Crystal, Theory, Mean atomic volume [Å³/atom], experiment
3R-zinc indium sulfide, DFT-LDA, 22.1, volume = 22.65 Å³/atom (diffraction)